Computed values

GaInSSe (No. 156), (0001) plane strained biaxially by -0.75%; rev-vdW-DF2; ΔE vs. the undeformed cell: 0.927 meV atom⁻¹; mean in-plane stress (negative in compression): -0.659 GPa
Mg4PtCu (I422); DFT-r2SCAN; unit cell dimension a: 6.404 Å; cell length c: 5.310 Å; crystallographic density Dx: 5.426 g/cm^3; average distance from each atom to its closest neighbor: 2.698 Å
InScK2O4 (No. 10), at the lattice parameters of K2TlInO4; DFT-PBEsol (remark: without LO-TO splitting); highest phonon wavenumber at q = 0 (without LO–TO splitting): 473 cm^-1
ordered AlP0.8Sb0.2 (No. 8); DFT-HSE06; mean atomic volume: 22.0 Å3/atom
ordered AlP0.4Sb0.6 (No. 160); PET-MAD-S 1.6 (machine-learned potential); elastic stiffness c44: 29.92 GPa; VRH Poisson's ratio: 0.271; calculated Vickers hardness (empirical relation): 4.874 GPa; speed of sound (longitudinal, polycrystalline): 5.324 km/s; isotropic aggregate VS: 2.983 km/s; Debye temperature from elastic constants: 334.8 K
bismuth niobate (No. 36), +0.75% uniaxial deformation along [010]; HISS; computed Eg (direct): 4.525 eV; ΔE vs. the undeformed cell: 0.271 meV atom⁻¹; uniaxial stress (+ tensile, − compressive): 0.902 GPa [expt.: BiNbO4 (P-1): optical gap 3.36 eV (at an unstated temperature, by diffuse reflectance, on a polycrystal)]
NiPt2Mo (No. 123); EAM (force field); K0: 188 GPa
Ir2Co (No. 164); optB86b-vdW; DOS within ~0.4 eV of EF: 1.208 states/eV per atom; spin polarization near the Fermi level: -13.39 %; maximum site-projected spin moment: 1.432 μB
Tl3H2Br (No. 71), under 1.5 GPa pressure; CHGNet 0.3.0 (machine-learned potential); mean atomic volume: 22.7 Å3/atom
Mo3S4Se2 (No. 156), at the lattice parameters of Zr3S4Se2; PBEsol+DMFT; computed energy gap: 0.00 eV
PtRh2Mo3 (No. 187); DFT-r2SCAN; crystallographic density Dx: 12.91 g/cm^3; average distance from each atom to its closest neighbor: 2.722 Å; unit cell dimension a: 2.770 Å; cell length c: 13.33 Å; average of the 12 shortest interatomic distances from the Pt site: 2.776 Å
PdRb2Te2 (No. 71); DFT-PBEsol; mean atomic volume: 34.3 Å3/atom
Ga7Sb5As2 (R3m), at 1 GPa; BLYP; computed energy gap: 0.00 eV
Ca2LaTaO6 (R-3); r²SCAN+rVV10; hole eff. mass (directional harmonic avg.): 2.813 m0
Ga4ZnP4S (No. 160); HLE16; computed Eg (direct): 2.106 eV
WMo2Se2Te4 (P-6m2); rVV10 (remark: without LO-TO splitting); highest phonon wavenumber at q = 0 (without LO–TO splitting): 277 cm^-1